{"compound": "C18H20N4O6", "space_group": "P-1", "method": "r²SCAN+rVV10", "volume per atom [Å^3/atom]": 9, "experimental value": "volume = 9.21 Å³/atom (100 K, diffraction)"}
{"compound": "triclinic RbMnTiS3", "space_group": "P-1, #2", "method": "r²SCAN", "magnetic moment per atom [μ_B/atom]": 0.0}